Q: What does rev-vdW-DF2 give for Pb2BiVO6 in P4/mmm (at 3 GPa) (remark: not the ground state)?
A: The net magnetic moment is 0.10 μB/atom.

Task: estimate the GGA-PBEsol result for 2H-barium manganese trioxide in P63/mmc (+1.5% equibiaxial strain in (0001), other strain components zero).
Answer: net magnetic moment 0.60 μB/atom

Q: What does rSCAN give for lithium chromium sulfide (LiCrS2) in C2/m?
A: The net magnetic moment is 0.00 μB/atom.

Task: estimate the GGA-PBEsol result for fcc cobalt metal (at p = 20 GPa) (remark: doubtful).
Answer: net magnetic moment 1.59 μB/atom
In the lab, Co (fcc, Fm-3m) at ambient pressure shows a saturation moment per atom of 1.75 μB.

Task: estimate the DFT-LDA result for ferrite (elemental iron).
Answer: net magnetic moment 1.95 μB/atom
In experiments on it, the saturation moment per atom is 2.2 μB (bcc).

Task: estimate the r²SCAN result for cesium thallium cobalt fluoride (Cs2TlCoF6) in C2/m.
Answer: net magnetic moment 0.40 μB/atom

Q: What does GGA-PBE give for molybdenum ruthenium iridium oxide (MoRu2IrO8) in Pmmm?
A: The net magnetic moment is 0.08 μB/atom.

Q: What does GGA-PBE give for intermetallic IrAg in P-6m2 (same cell size and shape as CoAg)?
A: The net magnetic moment is 0.00 μB/atom.

Task: estimate the HSE result for barium strontium ruthenium oxide (BaSrRu2O6) in Imm2 (-1% isotropic strain within the (001) plane).
Answer: net magnetic moment 0.40 μB/atom

Task: estimate the HSE result for an atomically thin sheet of vanadium(III) oxide bromide (same cell size and shape as TiOBr).
Answer: net magnetic moment 0.67 μB/atom

Task: estimate the r²SCAN result for silver bismuth vanadium oxide (AgBiVO4) in P4322.
Answer: net magnetic moment 0.14 μB/atom

Q: What does DFT-LDA give for Nb2Pt3Co3 in P-4m2?
A: The net magnetic moment is 0.07 μB/atom.

Q: What does GGA-PBEsol give for intermetallic Co5Pt2Cu in P3m1 (+0.5% isotropic strain within the (0001) plane)?
A: The net magnetic moment is 1.11 μB/atom.

Q: What does WC give for Cu3Au-type PtNi3?
A: The net magnetic moment is 0.60 μB/atom.
In experiments on it, the saturation moment per atom is 0.415 μB (Cu3Au type, 0 K, ordered state).

Task: estimate the GGA-PBE result for scandium cobalt boride (Sc3Co5B2) in P4/mbm.
Answer: net magnetic moment 0.00 μB/atom

Q: What does DFT-LDA give for La2MnFeO6 in R-3 (remark: not the ground state)?
A: The net magnetic moment is 0.10 μB/atom.

Q: What does LDA (VWN) give for intermetallic Co6AgNi in P-6m2?
A: The net magnetic moment is 1.33 μB/atom.

Task: estimate the GGA-PBEsol result for CuV2S4 in Fd-3m (-1% biaxial strain in the (110) plane).
Answer: net magnetic moment 0.37 μB/atom

Task: estimate the GGA-PBEsol result for Fe2C in Pnnm (+3% biaxial strain in the (100) plane).
Answer: net magnetic moment 1.09 μB/atom
Experimentally, unstrained Fe2C (χ, C2/c) has a saturation moment per atom of 1.17 μB.

Q: What does r2SCAN+rVV10 give for CrTaSe4 in Cmmm?
A: The net magnetic moment is 0.49 μB/atom.

Task: estimate the r²SCAN result for Ba2Mg2MnF10 in C2/m.
Answer: net magnetic moment 0.00 μB/atom

Task: estimate the GGA-PBE result for intermetallic Ca2Co2Ga in C2/c.
Answer: net magnetic moment 0.25 μB/atom

Q: What does r2SCAN+rVV10 give for intermetallic La2Co3 in Cmce (+2.4% [001] uniaxial strain, lateral dimensions fixed)?
A: The net magnetic moment is 0.53 μB/atom.

Task: estimate the HSE result for magnesium manganese sulfide (MgMnS2) in C2/m ([001]–[010] shear strain: +2.25%).
Answer: net magnetic moment 0.00 μB/atom

Task: estimate the r²SCAN result for Mn2FeTe3 in R32 (-2.25% biaxial strain in the (0001) plane).
Answer: net magnetic moment 1.80 μB/atom

Task: estimate the GGA-PBEsol result for As1 Cu2 Mn2 Sb1 in P4mm ([001] axis strained uniaxially by +1.2%) (remark: not the ground state).
Answer: net magnetic moment 1.17 μB/atom

Q: What does GGA-PBE give for Ca2 Fe1 O6 Sb1 in P21/m (+3% isotropic strain within the (100) plane) (remark: not the ground state)?
A: The net magnetic moment is 0.49 μB/atom.

Task: estimate the LDA (VWN) result for CaMnBi2 in P4/nmm.
Answer: net magnetic moment 0.00 μB/atom

Task: estimate the PBE+U result for sodium europium hafnium fluoride (NaEuHf2F11) in I4/m.
Answer: net magnetic moment 0.47 μB/atom

Task: estimate the LAK result for intermetallic MgMn5Ir2 in Amm2.
Answer: net magnetic moment 2.46 μB/atom

Q: What does GGA-PBE give for intermetallic FeCoNi in P3m1 ([0001]–[1-100] shear strain: +3.6%)?
A: The net magnetic moment is 1.61 μB/atom.
In experiments on unstrained Fe0.3333Co0.3333Ni0.3333 (alloy, Fm-3m), the saturation moment per atom is 1.7 μB (5 K, SQUID magnetometry).

Task: estimate the GGA-PBE result for As2 Ni1 O6 in P-31m.
Answer: net magnetic moment 0.22 μB/atom